* LaPt2Zn (P63/mmc): MACE-MPA-0 (machine-learned potential) (remark: without LO-TO splitting) highest optical phonon frequency at Γ 220 cm-1
* zinc blende SiGe (F-43m), +2.4% biaxial strain in the (110) plane: PBE (remark: without LO-TO splitting) highest optical phonon frequency at Γ 391 cm-1 [measured: Si0.5Ge0.5 (diamond-type random alloy, Fd-3m): highest zone-centre phonon 490 cm⁻¹ (film, 300 K, Raman scattering)]
* In4NPAs2 (R3m): GFN1-xTB (tight binding) (remark: without LO-TO splitting) highest optical phonon frequency at Γ 441 cm-1
* CoAgRu2 (P6/mmm): MACE-MPA-0 (machine-learned potential) (remark: without LO-TO splitting) highest optical phonon frequency at Γ 309 cm-1
* CoAl2 (I4/mmm): PBE (remark: without LO-TO splitting) highest optical phonon frequency at Γ 453 cm-1
* HfSi3O8 (P2): PBE (remark: without LO-TO splitting) highest optical phonon frequency at Γ 860 cm-1
* SbAlPAs (P3m1): RPBE (remark: doubtful: it relaxed to a cell whose proportions differ from the given one's by over 8%; without LO-TO splitting) highest optical phonon frequency at Γ 471 cm-1
* AgF (Pm-3m), -2% biaxial strain in the (001) plane: PBEsol (remark: without LO-TO splitting) highest optical phonon frequency at Γ 177 cm-1 [measured: unstrained AgF (NaCl structure, Fm-3m): zone-centre TO phonon 5.1 THz, or 170 cm⁻¹]
* Mg2AuAg (Fm-3m): LDA (remark: without LO-TO splitting) highest optical phonon frequency at Γ 265 cm-1
* GaAlNP (P3m1), -1% biaxial strain in the (0001) plane: PBEsol (remark: without LO-TO splitting) highest optical phonon frequency at Γ 545 cm-1
* Ge (P63/mmc): PET-OMat-S (machine-learned potential) (remark: without LO-TO splitting) highest optical phonon frequency at Γ 103 cm-1 [measured: Ge (Fd-3m): highest zone-centre phonon 301 cm⁻¹ (Raman spectroscopy)]
* LaYAl2O6 (P4/mmm), +1.6% uniaxial strain along [001], other dimensions held: SevenNet-l3i5 (machine-learned potential) (remark: without LO-TO splitting) highest optical phonon frequency at Γ 744 cm-1
* Fe3Co2Ni (P4/mmm): EAM (force field) (remark: without LO-TO splitting) highest optical phonon frequency at Γ 282 cm-1
* Bi2FeAlO6 (R3): MACE-MPA-0 (machine-learned potential) (remark: without LO-TO splitting) highest optical phonon frequency at Γ 616 cm-1
* Ti2O3 (R-3c): PET-OMAD-S (machine-learned potential) (remark: without LO-TO splitting) highest optical phonon frequency at Γ 533 cm-1 [measured: highest zone-centre phonon 567 cm⁻¹ (298 K, Eg mode, Raman)]
* Cu2SnWO6 (R-3): PET-OMat-S (machine-learned potential) (remark: without LO-TO splitting) highest optical phonon frequency at Γ 741 cm-1